Simulation summary

| Crystal | Symmetry | System | Functional | Remark | Volume [Å³/atom] | observed |
|---|---|---|---|---|---|---|
| monoclinic CoNb2O6 | C2/m | - | hybrid DFT (HSE06) | - | 12.3 | CoNb2O6 (Pbcn): volume = 11.32 Å³/atom (diffraction) |
| Bi3TeS2 | P-3m1 | - | r2SCAN+D3(BJ) | - | 30.0 | - |
| MoSTe | Imma | - | MACE-MPA-0 (machine-learned potential) | - | 20.7 | - |
| cubic K3MoS4 | I-43m | - | MACE-MPA-0 (machine-learned potential) | - | 29.9 | - |
| Ag3Cu5 | P2/m | +3% biaxial strain in the (001) plane | DFT (PBEsol) | - | 13.6 | - |
| Sn3Pb3C4Ge2 | P3m1 | at 1 GPa | DFT (r2SCAN) | - | 21.3 | - |
| monoclinic HfVO4 | C2/m | +1.6% biaxial strain parallel to (001) | hybrid DFT (HSE06) | - | 13.1 | - |
| rhombohedral Fe3NiSi4 | R3 | external pressure of 7.5 GPa | LAK | - | 10.7 | - |
| A15 V3Ge | Pm-3n | +1.5% uniaxial strain along [110] | PET-MAD-S 1.6 (machine-learned potential) | - | 13.4 | unstrained V3Ge (Pm-3n): volume = 13.55 Å³/atom (diffraction) |
| monoclinic SeBr3 | Cm | - | PET-OMAD-S+D3(BJ) (machine-learned potential) | - | 27.7 | - |
| rhombohedral In5N4P | R3m | uniaxial strain ∥ [11-20]: -1% | DFT (PBEsol) | - | 17.1 | - |
| scheelite-type BiAsO4 | - | - | DFT (r2SCAN) | - | 12.7 | volume = 12.58 Å³/atom (diffraction) |
| cubic Si | Ia-3 | - | GFN1-xTB (tight binding) | - | 20.2 | volume = 18.26 Å³/atom (diffraction) |
| orthorhombic LaRu2Si | Cmcm | - | PET-MAD-S 1.6 (machine-learned potential) | - | 19.0 | - |
| TaPt6Sn | P4/mmm | -3% biaxial strain in the (001) plane | DFT (r2SCAN) | - | 15.6 | - |
| orthorhombic YGa | Cmcm | uniaxial strain ∥ [100]: -2% | hybrid DFT (HSE06) | - | 23.9 | unstrained YGa (Cmcm): volume = 23.79 Å³/atom (diffraction) |
| hexagonal ZnS | P63/mmc | - | MACE-MPA-0 (machine-learned potential) | doubtful: it relaxed to a cell whose proportions differ from the given one's by over 8% | 26.4 | ZnS (4-layer polytype, P63mc): volume = 19.81 Å³/atom (diffraction) |
| tetragonal Hf5TaAg2 | P-4m2 | - | hybrid DFT (HSE06) | - | 20.2 | - |
| orthorhombic Ga3PAs2 | Immm | - | GFN1-xTB (tight binding) | - | 19.2 | - |
| monoclinic Mo3PtS4Te4 | P2/m | - | r2SCAN+rVV10 | - | 25.1 | - |
| cubic In | Fm-3m | - | PET-OMAD-S (machine-learned potential) | - | 25.6 | In (I4/mmm): volume = 26.02 Å³/atom (diffraction) |
| orthorhombic Ba2ZnBi2 | Ibam | uniaxial strain ∥ [010]: +1.2% | hybrid DFT (HSE06) | - | 38.2 | unstrained Ba2ZnBi2 (Ibam): volume = 36.96 Å³/atom (200 K, diffraction) |
| CaAg2 | P6/mmm | - | hybrid DFT (HSE06) | - | 24.5 | CaAg2 (Imma): volume = 23.05 Å³/atom (diffraction) |
| tetragonal Sc3Rh2Pt | P4/mmm | -3% biaxial strain parallel to (001) | DFT (LDA) | - | 15.9 | - |